First-principles data

Within DFT-HSE06, a neutral vacancy on the S sublattice (V_S) (site 1 of 3) in Cd6S3Se2Te in Cm, No. 8 (supercell size: 36 atoms) is found to have a computed widest gap near the Fermi level of 1.937 eV and a computed gap between filled and empty levels of 1.937 eV.
Within DFT-r2SCAN, a Sn-on-In substitution (Sn_In) in Al3InN4 in P-43m, No. 215 (1 in every 4 substituted) is found to have a computed widest gap near the Fermi level of 2.793 eV and a computed gap between filled and empty levels of 0.000 eV.
Neutral antisite Li on the Mn sublattice (Li_Mn) in Li2MgMn3O8 in R-3m, No. 166 (supercell size: 28 atoms) was studied in r²SCANh, where its computed widest gap near the Fermi level equals 1.128 eV, its computed gap between filled and empty levels equals 0.482 eV, its net spin moment of the cell equals 12 μB and its largest spin moment on one atom equals 2.643 μB.
Within revTPSS, a neutral vacancy on the Sb sublattice (V_Sb) in MgSb2O6 in P4_2/mnm, No. 136 (supercell size: 36 atoms) is found to have a computed widest gap near the Fermi level of 0.872 eV and a computed gap between filled and empty levels of 0.000 eV. Experimentally, undoped MgSb2O6 (P42/mnm) has an optical gap of 4.3 eV (powder, optical).